Calculated properties

Formula; Space group; Functional; Remark; Formation energy [eV atom⁻¹]; measured
Ni5IrGe3 (nickel iridium germanide); Amm2; MACE-MPA-0 (machine-learned potential); -; -0.3; -
CrFe3 intermetallic; P-6m2; BLYP; -; 0.2; -
Ca2Co3As4 (calcium cobalt arsenide); P4mm; MACE-MPA-0 (machine-learned potential); -; -0.6; -
In4GaP4Sb; Imm2; MACE-MPA-0 (machine-learned potential); -; -0.2; -
C4H12F2CuN20; P4nc; HSE06+D3(BJ); -; -0.1; -
TiSn3SSe7; Pm; r²SCAN+D3(BJ); -; -0.6; -
Ta5CoSi2; P-4m2; PBEsol; -; -0.3; -
ZrPt2Sn intermetallic; P4_2/mmc; PBEsol; -; -0.7; -
MgLaNi2Al2 intermetallic; P-3m1; PBEsol; -; -0.4; -
LuCuO2 (lutetium copper oxide); R-3m; PBEsol; -; -2.4; -
Sc4AgCu2Zn intermetallic; R-3m; PET-MAD-S 1.6 (machine-learned potential); -; -0.3; -
InGa3AsPSb2; I212121; MACE-MPA-0 (machine-learned potential); -; -0.2; -
AgNCO; Cm; r2SCAN; doubtful: it includes the strain energy of another functional's geometry; 0.4; -
Cd5Zn2Se2Te5; R3m; LDA; doubtful: it includes the strain energy of another functional's geometry; -0.3; -
Ta3Mo5 intermetallic; Imm2; HSE06; -; -0.2; -
C6H8B2O4; P-1; SevenNet-l3i5+D3(BJ) (machine-learned potential); -; -0.7; -
Sc2Cu2Ga intermetallic; P4/mbm; PBEsol; -; -0.4; -
MgAl2GeO6; R3; SCAN+rVV10; doubtful: it includes the strain energy of another functional's geometry; -2.9; -
LaAu6Si2 (lanthanum gold silicide); P4/mmm; SCAN+rVV10; doubtful: it relaxed to a cell whose proportions differ from the given one's by over 8%; -0.5; -
Mg4Hf4Cu3AgAu4; P-43m; r2SCAN; -; -0.4; -
V4MoSi3C8; P3m1; PET-OMat-S (machine-learned potential); -; 0.1; -
MoNi3; Pmmn; PBEsol; -; -0.1; -
Na2Zn2BiAs (sodium zinc bismuth arsenide); P-4m2; SevenNet-l3i5 (machine-learned potential); -; -0.2; -
ZrNiCuSi2 (zirconium nickel copper silicide); I-4m2; SevenNet-0 (machine-learned potential); -; -0.7; -
HfPt8 intermetallic; I4/mmm; r2SCAN; -; -0.6; -
LuGa3 intermetallic; I4/mmm; r²SCAN+SOC; doubtful: it includes the strain energy of another functional's geometry; -0.5; LuGa3 (Pm-3m): formation enthalpy -209 kJ/mol (high-temperature direct synthesis calorimetry)
Nb3Cr3Ge2 (niobium chromium germanide); R32; PET-OMat-S (machine-learned potential); -; -0.1; -
Fe5CoPt6; Immm; SevenNet-l3i5 (machine-learned potential); -; -0.2; -
Mg2Cd2S3Te; R3m; PBEsol; -; -0.8; -
HgZn3S2Te2; R3m; PET-MAD-S 1.6 (machine-learned potential); -; -0.6; -
PtNi2CuRu4; P4mm; LDA; doubtful: it includes the strain energy of another functional's geometry; 0.2; -
CaGa2Se2Te2; Cccm; WC; -; -0.8; -